DFT results

InS, two-dimensional structure by HSE06@PBE -> ionisation energy 6.93 eV
ZnSnO3 [C2/m], Ga substituting for Sn, 16.7% Ga by GGA-PBE -> net spin magnetization integrated over the cell 0.999 Bohr magnetons, maximum site-projected spin moment 0.247 Bohr magnetons
CuPt-type Ga2AsSb(11-20) surface, thickness t = 8.3 Å by r²SCAN -> ionisation energy 4.93 eV
Ga2TeSe [P3m1], sheet, 3 layers by PBE+D3(BJ) (remark: doubtful) -> ionisation energy 5.19 eV
AlInN2 [Pmc21] by MACE-MPA-0+D3(BJ) (machine-learned potential) -> enthalpy of mixing ΔH_mix from the P63mc end members InN and AlN 27.65 meV per atom
orthorhombic TiSi [Cmmm, No. 65], zirconium-on-titanium substitution (Zr_{Ti}), on 1 of 16 sublattice sites by BLYP (remark: doubtful: it includes the strain energy of another functional's geometry) -> substitutional energy 0.04 eV
rock-salt LaSe [Fm-3m, No. 225] by LDA -> D(E) averaged from about 0.4 eV below to about 0.4 eV above EF 0.579 states/eV per atom
Al3GaSb4 [P-43m] by PET-OMat-S (machine-learned potential) -> transverse sound velocity vt of the polycrystalline aggregate 2.571 km s⁻¹, θD from the mean sound velocity 273.0 K
CdO [Fm-3m], (001) surface, 14.1 Å film by WC (remark: doubtful: it includes the strain energy of another functional's geometry) -> surface energy γ 0.69 J/m^2 [measured: CdO (Fm-3m): mean surface energy = 0.5 J/m² (rough surface enthalpy from heat of dissolution of powder, heat of solution calorimetry)]
rhombohedral Pb4SSeTe2 [R3m, No. 160] by SevenNet-l3i5 (machine-learned potential) -> bulk modulus B 43 GPa
cubic Li8Ag4BiSb3 [P-43m, No. 215] by GGA-PBEsol -> formation energy from the elements -0.45 eV atom⁻¹
Fe2Ni3Al5 [C2/m], (010) surface, 4.0 Å film by GGA-PBEsol (remark: doubtful) -> D(E) averaged from about 0.2 eV below to about 0.2 eV above EF 1.331 states/eV per atom
ScRh3B [R-3m] by r²SCAN -> D(E) averaged from about 0.4 eV below to about 0.4 eV above EF 0.494 states/eV per atom
hexagonal graphite (C), two-dimensional structure, 5-layer-thick film by r2SCAN+rVV10 -> mean nearest-neighbor separation 1.418 angstrom, thickness t measured between outermost atomic centres 13.41 angstrom, mean interlayer spacing ⟨d⟩ 3.352 angstrom
orthorhombic Ga2AlAs3(100) surface [Imm2, No. 44], thickness t = 10.2 Å by PBEsol+D3(BJ) -> ionisation energy 5.01 eV
rhombohedral Si5CGe4 [R3m, No. 160] by PET-OMAD-S (machine-learned potential) -> C44 44.37 GPa, ν (Hill average) 0.266, Vickers hardness HV from an empirical formula 7.347 GPa, polycrystalline longitudinal sound velocity 6.263 km s⁻¹, transverse sound velocity vt of the polycrystalline aggregate 3.537 km s⁻¹, θD from the mean sound velocity 439.6 K
clinopyroxene MgGeO3 [C2/c, No. 15] by GGA-PBE -> cell parameter a 9.718 angstrom, cell length b 9.053 angstrom, lattice parameter c 5.227 angstrom, crystallographic density Dx 4.266 g/cc, mean nearest-neighbor separation 1.820 angstrom, lattice angle β of the conventional cell 101.1 ° [measured: a = 9.59, b = 8.923, c = 5.155 Å (high clinopyroxene, 40 K, X-ray powder diffraction, on the paper's own axes); MgGeO3 (ilmenite, R-3): density = 4.97 g/cm³]
Sn2Si3C5 [R3m] by GGA-PBE -> calculated widest gap in the density of states around EF 0.939 eV, calculated HOMO-LUMO gap 0.939 eV
orthorhombic WMoS4 [Pmmn, No. 59] by GGA-PBE (remark: doubtful) -> me* 0.66 m₀
YOCl, two-dimensional structure by RPBE -> ionisation energy 7.16 eV
Co7Al9 [Pm-3m], neutral Co vacancy (site 2 of 3), 32-atom cell by GGA-PBEsol -> average outward breathing displacement of the defect's nearest neighbours -0.049 angstrom, largest atomic shift in the host crystal 0.079 angstrom
β-MoGe2(001) surface, thickness t = 8.2 Å by GGA-PBEsol -> D(E) averaged from about 0.2 eV below to about 0.2 eV above EF 0.709 states/eV per atom
Sn, film, in (001) orientation,, thickness ≈ 9 Å, Si substituted for the outermost Sn by LDA -> D(E) averaged from about 0.2 eV below to about 0.2 eV above EF 0.471 states/eV per atom
3C-SiC(110) surface [F-43m, No. 216], 9.2 Å film with H-terminated surfaces by SCAN -> electron affinity 2.87 eV